{"formula": "hexagonal GaInZn₄O₇", "sg": "P6₃/mmc", "case": "-2.4% biaxial strain parallel to (0001)", "xc": "DFT (PBEsol)", "lowest zone-centre optic mode frequency (negative when imaginary) [cm^-1]": 23.74}
{"formula": "BaMg3Se4", "sg": "P63/mmc", "xc": "MACE-MPA-0 (machine-learned potential)", "volume [Å³/atom]": 24.4}
{"formula": "orthorhombic ordered Ga₀.₂₅Al₀.₇₅P₀.₇₅As₀.₂₅", "sg": "Amm2", "xc": "MACE-MPA-0 (machine-learned potential)", "volume [Å³/atom]": 21.4}
{"formula": "trigonal IrLaPoO₆", "sg": "P312", "xc": "MGGAC", "remark": "doubtful", "hole conductivity effective mass (directional harmonic mean) [m0]": 1.931}
{"formula": "tetragonal ordered CuAl₀.₅Ga₀.₅Se₂", "sg": "I-4", "xc": "hybrid DFT (HSE06)", "lowest zone-centre optic mode frequency (negative when imaginary) [cm^-1]": 63.38}
{"formula": "tetragonal MnYSi", "sg": "P4/nmm", "xc": "mBEEF", "net magnetization [μB/atom]": 0.66}
{"formula": "Na2Rh", "sg": "Fm-3m", "case": "at 3 GPa", "xc": "SCAN", "net magnetization [μB/atom]": 0.32}
{"formula": "trigonal HfLi₂N₂", "sg": "P-3m1", "xc": "DFT (LDA)", "calculated bandgap energy [eV]": 1.81}
{"formula": "rhombohedral Ga₄BAs₅", "sg": "R3m", "case": "ε_[11-20] = +1%, uniaxial", "xc": "hybrid DFT (HSE06)", "volume [Å³/atom]": 21.2}
{"formula": "rhombohedral InCsCl₃", "sg": "R-3", "xc": "r2SCAN+D3(BJ)-ATM", "low-frequency dielectric constant": 12.1}
{"formula": "monoclinic ordered Nb₀.₄Ta₀.₆", "sg": "C2/m", "xc": "HISS", "calculated bandgap energy [eV]": 0.00}
{"formula": "tetragonal Ni₄Mn₃Co", "sg": "P4/mmm", "case": "ε_[110] = +1.6%, uniaxial", "xc": "DFT (LDA)", "remark": "not the ground state", "density of states N(E) averaged over approximately E_F ± 0.2 eV [states/eV per atom]": 1.532, "spin polarisation near the Fermi level [%]": 0.77, "largest local magnetic moment (spin contribution) [Bohr magnetons]": 1.643}
{"formula": "MgScInSi", "sg": "Pmmm", "case": "on the lattice of MgScInAl", "xc": "DFT (PBEsol)", "density of states N(E) averaged over approximately E_F ± 0.2 eV [states/eV per atom]": 0.475, "mean Fermi speed [10⁵ m/s]": 6.013, "direction-averaged Drude plasma frequency [eV]": 5.752, "(ρλ)_avg over directions [10⁻¹⁶ Ω m²]": 11.14}
{"formula": "monoclinic CdZnOS", "sg": "Cc", "xc": "MACE-MPA-0+D3(BJ) (machine-learned potential)", "shear sound speed (polycrystalline) [km s⁻¹]": 2.065, "elastic Debye temperature θ_D [K]": 267.2}
{"formula": "AlGa3Si2O10", "sg": "Pnn2", "xc": "hybrid DFT (HSE06)", "calculated bandgap energy [eV]": 5.68}
{"formula": "rhombohedral AgMgCl₃", "sg": "R-3", "xc": "DFT (PBEsol)", "remark": "without LO-TO splitting", "highest optical phonon frequency at Γ [cm^-1]": 293}
{"formula": "cubic GaPd₇", "sg": "Fm-3m", "xc": "SOGGA", "remark": "without LO-TO splitting", "highest optical phonon frequency at Γ [cm^-1]": 255}
{"formula": "hexagonal VP (vanadium monophosphide)", "sg": "P-6m2", "experimental value": "VP (P63/mmc): volume = 13.62 Å³/atom (diffraction)", "xc": "DFT (PBEsol)", "volume [Å³/atom]": 12.9}
{"formula": "monoclinic Cu₄PbBaO₆", "sg": "C2/m", "xc": "DFT (r2SCAN)", "calculated bandgap energy [eV]": 0.00}
{"formula": "orthorhombic Ga₃CdRh₂", "sg": "Fmmm", "xc": "DFT (r2SCAN)", "ρ [g/cc]": 8.171, "average nearest-neighbor distance ⟨d_NN⟩ [angstrom]": 2.572, "cell length a [angstrom]": 5.679, "lattice parameter b [angstrom]": 8.342, "c [angstrom]": 9.049, "mean distance d_avg of the 10 nearest atoms from the Ga site [angstrom]": 2.828}
{"formula": "monoclinic ordered Sn₀.₅Si₀.₅O₂", "sg": "P2/c", "xc": "DFT (PBEsol)", "remark": "doubtful", "hole conductivity effective mass (directional harmonic mean) [m0]": 1.959}
{"formula": "cubic AlBa₂AsO₆", "sg": "Fm-3m", "xc": "rSCAN", "CBM effective mass [m0]": 0.21}
{"formula": "tetragonal Zn₃BeS₄", "sg": "I-42m", "xc": "SG4", "lowest zone-centre optic mode frequency (negative when imaginary) [cm^-1]": 94.83, "relative permittivity ε_r (electronic contribution, averaged over directions)": 5.901, "n_avg (long-wavelength limit, mean over directions)": 2.429, "birefringence (n_e − n_o)": -0.009}
{"formula": "MgCdZnO3", "sg": "P3m1", "xc": "PET-MAD-S 1.6 (machine-learned potential)", "lowest zone-centre optic mode frequency (negative when imaginary) [cm^-1]": 52.44, "directionally averaged lattice thermal conductivity κ_L at room temperature [W/m-K]": 18.05, "κ_lat ⊥ c at room temperature [W/m-K]": 22.39, "c-axis κ_lat at room temperature [W/m-K]": 9.394, "average κ_L at room temperature (isotopically pure) [W/m-K]": 19.33}